Computed values

Compound	Functional	Phonon thermal conductivity at T = 300 K (Slack model) [W/m-K]	expt.
kesterite Cu2ZnSnS4	Slack's formula on r2SCAN's elastic constants	3.6	thermal conductivity = 5.1 W/(m K) (single crystal, 295 K, 3-omega method)